Simulation summary

crystal & space group & system & functional & remark & mean atomic volume [Å³/atom] & experiment \\
\hline
Hf3Zn & Pm-3m & - & HSE06 hybrid DFT & - & 20.2 & - \\
trigonal BeCdHgSe3 & P3m1, No. 156 & - & DFT-LDA & - & 23.7 & - \\
triclinic Zn3CdIn2P2N8 & P1, No. 1 & - & PET-MAD-S 1.6 (machine-learned potential) & - & 12.0 & - \\
monoclinic CuAuF4 & C2/m, No. 12 & - & vdW-DF2 & - & 15.0 & - \\
tetragonal BaGeN2 & P4/nmm, No. 129 & - & r2SCAN meta-GGA & - & 15.5 & - \\
rhombohedral InAl5P6 & R3, No. 146 & - & PBEsol+D3(BJ) & - & 20.6 & - \\
tetragonal Ga5P4Sb & I-4, No. 82 & - & r2SCAN+D4 & - & 21.5 & - \\
Cu2AlBS4 & I-4 & +0.8% biaxial strain in the (001) plane & HISS & - & 16.4 & - \\
Mg4Pt3AuGa2 & C2 & - & GGA-PBEsol & - & 17.6 & - \\
monoclinic NiAuBi3 & P2_1/m, No. 11 & - & rev-vdW-DF2 & - & 24.8 & - \\
monoclinic BaHfAs2O8 & C2/m, No. 12 & - & r2SCAN+D3(BJ)-ATM & - & 15.7 & - \\
tetragonal Sr2PdAgN & P4/mmm, No. 123 & - & mBEEF & - & 22.9 & - \\
tetragonal TaVCu6Zn4 & I4/mmm, No. 139 & at 20 gigapascals & r2SCAN+SOC & - & 11.5 & - \\
tetragonal FeRh4 & I4/m, No. 87 & - & HSE06 hybrid DFT & not the ground state & 13.5 & - \\
rhombohedral Na2LaTlI6 & R3, No. 146 & at 2 gigapascals & GGA-PBEsol & - & 37.2 & - \\
tetragonal Al5P4Sb & I-4m2, No. 119 & - & AM05 & - & 22.1 & - \\
orthorhombic GaAlNSb & Pmn2_1, No. 31 & - & r2SCAN meta-GGA & doubtful: it relaxed to a cell whose proportions differ from the given one's by over 8% & 19.4 & - \\
monoclinic PbSnSTe & C2/m, No. 12 & - & HSE06 hybrid DFT & - & 29.2 & - \\
trigonal Sn2SiC & P3m1, No. 156 & -1% [0001] uniaxial strain & GGA-PBEsol & - & 21.0 & - \\
cubic Nb6RhAu & Pm-3, No. 200 & - & SevenNet-l3i5 (machine-learned potential) & - & 17.7 & - \\
monoclinic magnesium silicon diphosphide & Cm, No. 8 & - & BEEF-vdW & - & 21.2 & MgSiP2 (I-42d): volume 20.65 Å³/atom (diffraction) \\
orthorhombic Ga2Al3N5 & Imm2, No. 44 & at 20 gigapascals & GGA-PBEsol & - & 9.9 & - \\
TiO2 & P-3m1 & - & vdW-DF2 & - & 12.5 & TiO2 (P42/mnm): volume 10.41 Å³/atom (diffraction) \\
Tl4InBr3I2 & C2/m & - & rev-vdW-DF2 & - & 39.5 & - \\
orthorhombic silicon(IV) selenide & C222_1, No. 20 & - & r2SCAN meta-GGA & - & 28.7 & SiSe2 (Ibam): volume 28.25 Å³/atom (diffraction) \\
AuGeAs2 & C2/m & +3% biaxial strain in the (100) plane & GGA-PBEsol & - & 20.6 & - \\
orthorhombic Al4As3Sb & Amm2, No. 38 & - & PET-MAD-S 1.6 (machine-learned potential) & - & 24.5 & - \\
K2Na2Mg3ZnP4 & Fmm2 & - & PET-MAD-S 1.6 (machine-learned potential) & - & 22.6 & - \\
tetragonal Y2RuMg & P4/mmm, No. 123 & - & HSE06 hybrid DFT & - & 24.2 & - \\
TiP-type zirconium monoarsenide & - & at 5 gigapascals & HSE06 hybrid DFT & - & 19.5 & ZrAs (P63/mmc) at ambient pressure: volume 20.16 Å³/atom (diffraction) \\
trigonal LiTlZrF6 & P312, No. 149 & (0001)-plane biaxial strain: -1.5% & MACE-MPA-0 (machine-learned potential) & - & 18.0 & - \\
GaAl3N4 & Cm & -0.5% biaxial strain in the (001) plane & GGA-PBEsol & - & 10.6 & - \\